Li4Ce3Ge4 (Immm): calculated and measured properties

Volume
- calculated, r2SCAN+rVV10: 20.21 Å³/atom
- calculated, r²SCAN: 20.49 Å³/atom
- lab: 20.66 Å³/atom (200 K, diffraction)